{"compound": "Er-Hf-Zr compound ErHf₂Zr", "space_group": "Pmm2, #25", "method": "PBEsol", "DOS within ~0.2 eV of EF [states/eV per atom]": 1.819, "mean Fermi velocity ⟨vF⟩ [10⁵ m/s]": 1.312, "spin polarization ratio near the Fermi energy [%]": -42.40, "maximum local spin moment [Bohr magnetons]": 2.575}
{"compound": "Cu₃Se₂ (copper selenide)", "space_group": "Cmm2, #35", "system": "-3.6% biaxial strain in the (001) plane", "method": "revPBE", "DOS within ~0.2 eV of EF [states/eV per atom]": 0.763}
{"compound": "Ti-Mo compound TiMo", "space_group": "Pm-3m, #221", "method": "PBE", "DOS within ~0.2 eV of EF [states/eV per atom]": 1.792, "relative energy E_rel (reference: Cmmm structure) [meV atom⁻¹]": 48.03}
{"compound": "FeB (iron boride)", "space_group": "I4₁/amd, #141", "expt.": "FeB (Pnma): ordered moment 1.1 μB (for Fe, 4 K, magnetisation)", "method": "rev-vdW-DF2", "DOS within ~0.2 eV of EF [states/eV per atom]": 0.729, "spin polarization ratio near the Fermi energy [%]": -67.20, "maximum local spin moment [Bohr magnetons]": 1.374}
{"compound": "SnPbSe₂Te", "space_group": "R3m, #160", "method": "vdW-DF-cx", "DOS within ~0.2 eV of EF [states/eV per atom]": 0.402}
{"compound": "L12 FeNi₃", "space_group": "Pm-3m, #221", "expt.": "C11 246 GPa (298 K)", "method": "r2SCAN", "DOS within ~0.2 eV of EF [states/eV per atom]": 0.573, "mean Fermi velocity ⟨vF⟩ [10⁵ m/s]": 3.993, "spin polarization ratio near the Fermi energy [%]": -54.10, "polycrystalline shear modulus in the Voigt-Reuss-Hill approximation [GPa]": 108.0, "E_VRH [GPa]": 277.0, "elastic constant C11 [GPa]": 302.0}
{"compound": "La-Ga compound LaGa₂", "space_group": "P6/mmm, #191", "system": "-0.5% biaxial strain in the (0001) plane", "method": "PBE", "DOS within ~0.2 eV of EF [states/eV per atom]": 0.539, "mean Fermi velocity ⟨vF⟩ [10⁵ m/s]": 4.708, "energy difference ΔE with respect to the unstrained lattice [meV atom⁻¹]": 0.747, "mean in-plane stress σ∥ (positive = tensile) [GPa]": -0.869}
{"compound": "CoPtPd₂Si₄ (cobalt platinum palladium silicide)", "space_group": "Pm, #6", "system": "+1.5% uniaxial strain along [001]", "method": "r2SCAN", "DOS within ~0.2 eV of EF [states/eV per atom]": 0.251}
{"compound": "FeSb₂ (iron antimonide)", "space_group": "Pnnm, #58", "system": "started as Pnn2", "method": "LDA", "remark": "doubtful", "DOS within ~0.2 eV of EF [states/eV per atom]": 0.596}
{"compound": "HgSnSe₂ (mercury tin selenide)", "space_group": "R-3m, #166", "system": "on the lattice of PbSnSe2", "method": "PBE", "DOS within ~0.2 eV of EF [states/eV per atom]": 0.452, "mean Fermi velocity ⟨vF⟩ [10⁵ m/s]": 5.531}
{"compound": "Ni-Cu-Sn compound Ni₂CuSn", "space_group": "Ama2, #40", "method": "LDA (VWN)", "DOS within ~0.2 eV of EF [states/eV per atom]": 0.580}
{"compound": "CuGaO₂ (copper gallium oxide)", "space_group": "I4mm, #107", "system": "at 4 GPa", "method": "PBE+D3(BJ)", "remark": "doubtful: the average over energy may be far from the value at the Fermi level itself, and can even change the other way", "DOS within ~0.2 eV of EF [states/eV per atom]": 0.417}